First-principles data

compound	symmetry	case	method	remark	result	experiment
AlBiO3	C2/m	+2% biaxial strain in the (001) plane	PBEsol	-	onset of strong absorption (10 per μm) 3.204 eV; reflectance at 589 nm 19.56 %; refractive index at 589 nm 2.586; extinction coefficient at 589 nm 0.000; refractive index at 193 nm 1.948; extinction coefficient at 193 nm 1.584	-
CuNbO3	P21/c	-	PBE0	-	onset of strong absorption (10 per μm) 3.000 eV; reflectance at 589 nm 21.86 %; refractive index at 589 nm 2.756; extinction coefficient at 589 nm 0.000; refractive index at 193 nm 2.523; extinction coefficient at 193 nm 0.560	-
AlGa<sub>3</sub>Se<sub>3</sub>S	P3m1	P = 4.5 GPa	rev-vdW-DF2	-	onset of strong absorption (10 per μm) 2.709 eV; reflectance at 589 nm 29.96 %; refractive index at 589 nm 3.418; extinction coefficient at 589 nm 0.055; refractive index at 193 nm 2.005; extinction coefficient at 193 nm 2.505	-
Pb4SSe2Te	Fmmm	-	r2SCAN	-	onset of strong absorption (10 per μm) 1.661 eV; reflectance at 589 nm 53.37 %; refractive index at 589 nm 5.756; refractive index at 193 nm 0.856; extinction coefficient at 193 nm 1.325	-
calcium zirconate (CaZrO<sub>3</sub>)	P4/mbm	-	mBJ	-	onset of strong absorption (10 per μm) 5.199 eV; reflectance at 589 nm 11.08 %; refractive index at 589 nm 1.998; extinction coefficient at 589 nm 0.000; refractive index at 193 nm 2.659; extinction coefficient at 193 nm 0.826	CaZrO3 (orthorhombic perovskite, Pnma): refractive index 2.05 (at 589 nm, least principal value)
Au<sub>2</sub>TlPO<sub>4</sub>	I-42m	-	PBEsol	-	onset of strong absorption (10 per μm) 1.875 eV; reflectance at 589 nm 27.03 %; refractive index at 589 nm 2.977; extinction coefficient at 589 nm 0.710; refractive index at 193 nm 1.978; extinction coefficient at 193 nm 1.369	-
GaScCl<sub>6</sub>	C2	-	HSE06+D3	-	onset of strong absorption (10 per μm) 5.041 eV; reflectance at 589 nm 8.739 %; refractive index at 589 nm 1.839; extinction coefficient at 589 nm 0.000; refractive index at 193 nm 2.035; extinction coefficient at 193 nm 0.513	-
LiRbGeF<sub>6</sub>	P312	(11-20) biaxial strain, ε = +3%	PBEsol	-	onset of strong absorption (10 per μm) 6.951 eV; reflectance at 589 nm 2.998 %; refractive index at 589 nm 1.419; extinction coefficient at 589 nm 0.000; refractive index at 193 nm 1.620; extinction coefficient at 193 nm 0.014	-
Au<sub>2</sub>SrGeO<sub>4</sub>	I222	-	r2SCAN	-	onset of strong absorption (10 per μm) 2.530 eV; reflectance at 589 nm 18.81 %; refractive index at 589 nm 2.521; extinction coefficient at 589 nm 0.149; refractive index at 193 nm 2.078; extinction coefficient at 193 nm 0.951	-
B<sub>3</sub>N<sub>2</sub>P	Fmm2	P = 2 GPa	HSE06+D3(BJ)	-	onset of strong absorption (10 per μm) 3.219 eV; reflectance at 589 nm 20.72 %; refractive index at 589 nm 2.671; extinction coefficient at 589 nm 0.002; refractive index at 193 nm 1.962; extinction coefficient at 193 nm 0.933	-
InNa<sub>5</sub>F<sub>8</sub>	R-3m	initial space group R-3m	r2SCAN	-	onset of strong absorption (10 per μm) 7.405 eV; reflectance at 589 nm 2.056 %; refractive index at 589 nm 1.335; extinction coefficient at 589 nm 0.000; refractive index at 193 nm 1.466; extinction coefficient at 193 nm 0.068	-
MoBiN<sub>3</sub>	Ama2	-	r2SCAN	-	onset of strong absorption (10 per μm) 1.552 eV; reflectance at 589 nm 39.41 %; extinction coefficient at 589 nm 0.974; refractive index at 193 nm 2.071; extinction coefficient at 193 nm 2.101	-
PZT 50/50 (Pb<sub>2</sub>ZrTiO<sub>6</sub>)	P4/mmm	-	evGW0@PBEsol	-	onset of strong absorption (10 per μm) 4.090 eV; reflectance at 589 nm 19.39 %; refractive index at 589 nm 2.573; extinction coefficient at 589 nm 0.000; refractive index at 193 nm 2.287; extinction coefficient at 193 nm 1.663	PbZr0.5Ti0.5O3 (alloy, P4mm): refractive index 2.54 (film, ellipsometry at 633 nm)
Sn<sub>4</sub>HfS<sub>4</sub>Se<sub>6</sub>	P3m1	(0001) biaxial strain, ε = -1%	r²SCAN+D3(BJ)	-	onset of strong absorption (10 per μm) 2.198 eV; reflectance at 589 nm 32.06 %; refractive index at 589 nm 3.570; extinction coefficient at 589 nm 0.365; refractive index at 193 nm 2.248; extinction coefficient at 193 nm 2.578	-
CdSnO3	R-3c	+2% biaxial strain in the (0001) plane, other dimensions held	DD-r²SCANH	-	onset of strong absorption (10 per μm) 3.812 eV; reflectance at 589 nm 11.92 %; refractive index at 589 nm 2.054; extinction coefficient at 589 nm 0.000; refractive index at 193 nm 2.179; extinction coefficient at 193 nm 0.460	-
InBi<sub>2</sub>O<sub>4</sub>F	C2/m	+1.6% (001) biaxial strain, out-of-plane dimension fixed	HSE06	-	onset of strong absorption (10 per μm) 4.333 eV; reflectance at 589 nm 15.71 %; refractive index at 589 nm 2.313; extinction coefficient at 589 nm 0.000; refractive index at 193 nm 2.316; extinction coefficient at 193 nm 1.405	-
HgAg<sub>2</sub>GeS<sub>2</sub>Te<sub>2</sub>	Aem2	-	HSE06	-	onset of strong absorption (10 per μm) 1.996 eV; reflectance at 589 nm 33.41 %; refractive index at 589 nm 3.609; extinction coefficient at 589 nm 0.661; refractive index at 193 nm 2.079; extinction coefficient at 193 nm 1.902	-
H4CuO2F2	C2/m	-	HSE12s	doubtful: the result may have an error that comes from the set-up or the analysis	onset of strong absorption (10 per μm) 10.18 eV; reflectance at 589 nm 2.965 %; refractive index at 589 nm 1.416; refractive index at 193 nm 1.475	refractive index 1.51 (at 589 nm, least principal value)
arsenic trisulfide (As<sub>2</sub>S<sub>3</sub>)	P2<sub>1</sub>/m	cell parameters taken from Sb<sub>2</sub>S<sub>3</sub>	r²SCAN+D3(BJ)	doubtful	onset of strong absorption (10 per μm) 1.173 eV	-
AlGa<sub>2</sub>B<sub>2</sub>N<sub>5</sub>	Imm2	-	mBJ	-	onset of strong absorption (10 per μm) 5.487 eV; reflectance at 589 nm 13.07 %; refractive index at 589 nm 2.132; extinction coefficient at 589 nm 0.000; refractive index at 193 nm 2.592; extinction coefficient at 193 nm 0.352	-
Li<sub>2</sub>Ge<sub>2</sub>S<sub>3</sub>	C2/m	cell parameters taken from Li<sub>2</sub>Ge<sub>2</sub>Se<sub>3</sub>	r2SCAN	-	onset of strong absorption (10 per μm) 1.976 eV; reflectance at 589 nm 32.85 %; refractive index at 589 nm 3.586; extinction coefficient at 589 nm 0.573; refractive index at 193 nm 1.668; extinction coefficient at 193 nm 1.570	-
orthorhombic perovskite bismuth indate	Pna2<sub>1</sub>	-	r2SCAN	-	onset of strong absorption (10 per μm) 3.614 eV; reflectance at 589 nm 17.80 %; refractive index at 589 nm 2.460; extinction coefficient at 589 nm 0.000; refractive index at 193 nm 2.031; extinction coefficient at 193 nm 1.511	-
Sr3Sn2GeF18	R32	-	GW (G0W0@r²SCAN)	-	onset of strong absorption (10 per μm) 10.85 eV; reflectance at 589 nm 2.090 %; refractive index at 589 nm 1.338; extinction coefficient at 589 nm 0.000; refractive index at 193 nm 1.379; extinction coefficient at 193 nm 0.000	-
NbYPb<sub>2</sub>O<sub>6</sub>	C2/m	cell parameters taken from Pb<sub>2</sub>LaNbO<sub>6</sub>	PBEsol	-	onset of strong absorption (10 per μm) 3.259 eV; reflectance at 589 nm 22.81 %; refractive index at 589 nm 2.829; extinction coefficient at 589 nm 0.000; refractive index at 193 nm 1.929; extinction coefficient at 193 nm 1.611	-
TiSeS<sub>4</sub>	P2/m	(100) biaxial strain, ε = -3.6%	rev-vdW-DF2	-	onset of strong absorption (10 per μm) 0.918 eV; reflectance at 589 nm 40.46 %; refractive index at 589 nm 3.673; extinction coefficient at 589 nm 1.685; refractive index at 193 nm 0.727; extinction coefficient at 193 nm 1.881	-
BiZnMgSbN<sub>4</sub>	Pc	(001) biaxial strain, ε = +2%	mTASK	-	onset of strong absorption (10 per μm) 2.468 eV; reflectance at 589 nm 24.90 %; refractive index at 589 nm 2.992; extinction coefficient at 589 nm 0.001; refractive index at 193 nm 2.204; extinction coefficient at 193 nm 1.243	-
Ca2MgWO6	P21/c	-	HSE06	-	onset of strong absorption (10 per μm) 5.059 eV; reflectance at 589 nm 12.46 %; refractive index at 589 nm 2.091; extinction coefficient at 589 nm 0.000; refractive index at 193 nm 1.754; extinction coefficient at 193 nm 1.403	-
SiC<sub>2</sub>N<sub>4</sub>	Pn-3m	+3.6% (111) biaxial strain, out-of-plane dimension fixed	HSE06	-	onset of strong absorption (10 per μm) 5.636 eV; reflectance at 589 nm 5.276 %; refractive index at 589 nm 1.596; extinction coefficient at 589 nm 0.000; refractive index at 193 nm 1.791; extinction coefficient at 193 nm 1.345	-
silicon carbide (SiC)	P3m1	+2% axial strain along [1-100] at fixed cross-section	mBJ	-	onset of strong absorption (10 per μm) 5.545 eV; reflectance at 589 nm 18.78 %; refractive index at 589 nm 2.530; extinction coefficient at 589 nm 0.000; refractive index at 193 nm 3.920; extinction coefficient at 193 nm 0.772	unstrained SiC (moissanite, P63mc): refractive index 2.69 (single crystal)
β-copper gallium oxide	-	-	r2SCAN	-	onset of strong absorption (10 per μm) 2.252 eV; reflectance at 589 nm 16.20 %; refractive index at 589 nm 2.246; extinction coefficient at 589 nm 0.430; refractive index at 193 nm 1.873; extinction coefficient at 193 nm 0.692	-
Rb2KNb3O9	P3m1	-	mBJ	-	onset of strong absorption (10 per μm) 4.286 eV; reflectance at 589 nm 14.19 %; refractive index at 589 nm 2.209; extinction coefficient at 589 nm 0.000; refractive index at 193 nm 1.054; extinction coefficient at 193 nm 0.880	-
BaF2	P63/mmc	at 12 GPa	TPSSh	-	onset of strong absorption (10 per μm) 8.550 eV; reflectance at 589 nm 6.226 %; refractive index at 589 nm 1.665; extinction coefficient at 589 nm 0.000; refractive index at 193 nm 1.801; extinction coefficient at 193 nm 0.000	BaF2 (Fm-3m) at ambient pressure: refractive index 1.47 (nominal over transparency range)